Na₄Bi₂O₅ (space group P1̄) | HSE06 | computed Eg: 3.06 eV
ZnInAsTe (space group R3m) | r2SCAN+rVV10 | shear modulus μ: 26 GPa | elastic modulus (E): 67 GPa
Lu₂WO₆ (space group P2/c) | Boltzmann equation in r2SCAN | wave-like tunneling fraction of the lattice thermal conductivity at 300 K from the Boltzmann transport equation with r2SCAN: 9.65 % | maximum-to-minimum directional phonon thermal conductivity ratio at 300 K from the r²SCAN functional: 1.3 | r2SCAN phonon thermal conductivity κph in the direction of poorest heat conduction at 300 K: 4.38 W/mK | r2SCAN average phonon linewidth-to-frequency ratio at 300 K: 2.0 % | average lattice thermal conductivity at 300 K from the Boltzmann transport equation with r2SCAN: 5.10 W/mK
Rb₂CoCl₅ (space group P4/mmm) | Boltzmann equation in r2SCAN+U | average frequency-normalised phonon broadening at 300 K from r2SCAN+U Boltzmann transport calculations: 9.39 %
potassium selenate (space group P2₁/c) | G0W0 from r2SCAN | computed Eg,dir − Eg (G0W0, no excitonic effects): 0.04 eV
gamma-silver tungstate (space group Fd3̄m), gap: HSE06, wavelength: 589, thickness: 500 | an independent-particle absorption spectrum (r2SCAN, shifted to HSE06's gap) | computed absorption onset relative to the band gap: 0.93 eV | index of refraction n for 589 nm light: 2.08 | Δn at 589 nm: 0.000
moganite (SiO2) (space group C2/c) | Boltzmann equation in r2SCAN | wave-like tunneling fraction of the lattice thermal conductivity at 300 K from the Boltzmann transport equation with r2SCAN: 8.27 % | anisotropy factor κ_lat(max)/κ_lat(min) at T = 300 K from the BTE with the r2SCAN meta-GGA: 2.12 | lattice thermal conductivity along the least conductive direction at 300 K (BTE, r2SCAN): 3.57 W/mK | mean fractional phonon linewidth at T = 300 K from r²SCAN Boltzmann transport calculations: 1.78 % | r2SCAN direction-averaged lattice thermal conductivity κL at 300 K: 5.86 W/mK [measured: SiO2 (amorphous, fused quartz glass): thermal conductivity 1.4 W/(m K)]
Mg₄Ag₃ (space group I4/mmm), (110)-oriented surface | r2SCAN | surface energy γ: 0.91 J m-2
calcium gallate (space group P2₁/m), (010)-oriented surface | r2SCAN | surface energy γ: 0.88 J m-2
MgIrF₆ (space group R3̄) | r2SCAN | mass per unit volume: 5.51 g/cc | decomposition energy (negative if stable): -58 meV atom⁻¹ | atomization energy per atom: 4.25 eV per atom
Y₆In₂N (space group Fm3̄m) | r2SCAN (remark: the magnetic order is undecided) | magnetic moment per atom: 0.07 μ_B/atom
LiV2F7 (space group C2/c) | r2SCAN (remark: the magnetic order is undecided) | maximum atomic magnetic moment μ_max: 1.50 Bohr magnetons | net magnetization: 0.42 T | energy of the lowest non-ferromagnetic order relative to the ferromagnetic state: 0.0 meV per magnetic atom
AgCdAlTe₃ (space group C222₁) | HSE06 | computed minimum vertical gap between the valence and conduction bands: 1.87 eV | computed band-gap energy (incl. SOC): 1.63 eV
CaGeN₂ (space group I4̄2d) | r2SCAN | enthalpy of formation: -0.76 eV per atom
Zn2SnSe4 (space group I-42m) | DD-RSH-CAM with spin-orbit coupling | computed Eg: 2.21 eV
AgZn₂AlS₄ (space group I4̄) | HSE06 | computed minimum vertical gap between the valence and conduction bands: 2.96 eV
TiTaMo (space group C2/m) | r2SCAN | computed Eg: 0.00 eV
WMo (space group Cmmm) | r2SCAN | mass per unit volume: 14.73 g/cc | decomposition energy (negative if stable): 6 meV atom⁻¹ | atomization energy per atom: 6.80 eV per atom | DOS at the Fermi level: 0.46 per eV per atom
Sr2InGe (space group P21/m) | r2SCAN | room-temperature resistivity: 91.8 micro-ohm cm
K₃V₃O₈ (space group P3̄m1) | r2SCAN | atomic volume: 14.4 Å³/atom
Ba₃Pt₄Bi₄ (space group Immm) | r2SCAN+rVV10 | mass per unit volume: 10.63 g/cc | decomposition energy (negative if stable): 37 meV atom⁻¹ | atomization energy per atom: 4.51 eV per atom | DOS at the Fermi level: 0.39 per eV per atom
Chevrel-phase Mo₃Te₄ | r2SCAN+rVV10 | ħω_p (minimum over directions): 0.82 eV | maximum plasma frequency over all directions: 1.29 eV | unscreened plasma frequency along a: 1.29 eV | plasma frequency along the b axis: 1.29 eV | ωp (E ∥ c): 0.82 eV | rms group velocity of electrons at the Fermi energy: 2.00 10⁵ m/s
Tl₂TeI₆ (space group P2₁/c) | r2SCAN+rVV10 | atomic volume: 40.1 Å³/atom [measured: volume 40.12 Å³/atom (diffraction)]
InSbS2 (space group R-3m) | r2SCAN+rVV10, from the optical spectrum | Drude plasma energy ħω_p: 4.39 eV